omega-FeCu2Al7: theory against experiment

Volume: calculated: r2SCAN 14.38 Å³/atom | measured: 14.92 Å³/atom (diffraction)
Density: calculated: r2SCAN 4.29 g/cm³ | measured: 4.3 g/cm³ (tetragonal, β(FeCu))